DFT results

PBE predicts that Mo2WSi6 (C222) has a calculated energy band gap of 0.00 eV.

PBEsol predicts that ordered Ge0.375Si0.625 (Cmm2) (remark: without LO-TO splitting) has an ω_max(Γ) of 482 cm-1.

PET-OMat-S (machine-learned potential) gives FeCo6Pt7 (P4/mmm) (at 2.5 GPa) a volume of 13.3 Å3/atom.

PBE predicts that RhRu (R-3m) ((11-20) in-plane biaxial strain of -2.25%) has a volume of 13.5 Å3/atom.

WC gives LiSbS2 (I41/amd) a total energy with respect to the P3m1 structure of -126.5 meV per atom.

HSE06@PBE predicts that ordered Mg0.5Cd0.5S (R-3m) has a calculated minimum direct energy gap of 2.591 eV.

HSE06@PBE predicts that ZrSe2 (P42/nmc) has a calculated minimum direct energy gap of 1.464 eV. In experiments on ZrSe2 (P-3m1), the smallest direct gap is 1.61 eV.

PBE predicts that Sn3Sr2Ba2Si5 (Cm) ((001) in-plane biaxial strain of -3%) has a volume of 28.3 Å3/atom.

GFN1-xTB (tight binding) predicts that Al2Ga2NP3 (Cm) has a volume of 19.3 Å3/atom.

PET-OMat-S (machine-learned potential) gives K2NiF4-type MnSr2O4 (under uniaxial strain of +2% in the [110] direction) a volume of 13.5 Å3/atom. Measurements on unstrained MnSr2O4 (I4/mmm) find a volume of 12.80 Å³/atom (diffraction).

LDA predicts that LuB4 (P4/mbm) (on the lattice of YB4) has a mean density of states in a window of roughly ±0.4 eV centred on E_F of 0.106 states/eV per atom.

PET-OMat-S (machine-learned potential) predicts that MoNb (Cmmm) has a lowest optical phonon frequency at Γ (imaginary shown as negative) of 181.3 cm-1.

PBEsol predicts that spinel Ni2FeS4 ((111) in-plane biaxial strain of -0.75%) has a volume of 14.0 Å3/atom. Experimentally, unstrained Ni2FeS4 (Fd-3m) has a volume of 15.14 Å³/atom (diffraction).

PBEsol predicts that an atomically thin sheet of GeBiSbTe4 has a calculated energy band gap of 0.38 eV.

PBEsol gives PtPdTe4 (C2/m) (-0.8% biaxial strain in the (001) plane) a calculated energy band gap of 0.00 eV.

PBEsol predicts that barium chloride (Pnma) has an electron effective mass m* of 0.70 mₑ.

PBE predicts that Sn2KAsBr2 (P-6m2) has a volume of 32.3 Å3/atom.

PET-MAD-S 1.6 (machine-learned potential) gives PbSiCSn (P3m1) a volume of 21.4 Å3/atom.

PBE predicts that potassium hexafluoroplumbate (Fm-3m) has a calculated energy band gap of 3.57 eV.

PET-OMat-S (machine-learned potential) gives cubic zinc sulfide ((001) in-plane biaxial strain of -1.5%) (remark: without LO-TO splitting) an ω_max(Γ) of 269 cm-1. Experiment gives unstrained ZnS (F-43m) a highest zone-centre phonon of 277 cm⁻¹ (Raman scattering at room temperature).

LDA predicts that Sn2ZrPb3O9 (Pmm2) (remark: doubtful: it includes the strain energy of another functional's geometry) has an E_f of -2.14 eV per atom.

PBE predicts that yttrium tantalate (P-4m2) (remark: without LO-TO splitting) has an ω_max(Γ) of 641 cm-1. Experiment gives YTaO4 (M fergusonite (monoclinic)) a highest zone-centre phonon of 825 cm⁻¹ (Raman-active modes only, Raman spectroscopy).

r2SCAN gives Pd2LaGe2 (I4/mmm) (P = 8 GPa) a mean density of states in a window of roughly ±0.2 eV centred on E_F of 0.484 states/eV per atom.

PBE gives NiFe2Ru (P4/mmm) (P = 10 GPa) a unit-cell parameter a of 2.981 Å, a c-axis length of 5.212 Å, a crystallographic density D_x of 9.732 g/cm3, a mean NN distance of 2.452 Å, a minimum first-shell coordination distance d_min of Ni of 2.431 Å and a first-shell Ni bond distance (max.) of 2.981 Å.